Ni8 Pb3 Sr3 (Pnnm) / GGA-PBE / atomic volume: 19.9 Å³/atom
W3TaSi5 (Cm) / SevenNet-l3i5 (machine-learned potential) / atomic volume: 14.7 Å³/atom
zinc metasilicate (Cm), +1% biaxial strain parallel to (001) / GGA-PBEsol / atomic volume: 10.1 Å³/atom; vs experimental value: unstrained ZnSiO3 (C2/c): volume 11.05 Å³/atom (diffraction)
SiO2 (C2/c), +0.8% biaxial strain in the (010) plane / MACE-MPA-0 (machine-learned potential) / atomic volume: 16.1 Å³/atom; vs experimental value: unstrained SiO2 (C2/c): volume 17.22 Å³/atom (diffraction)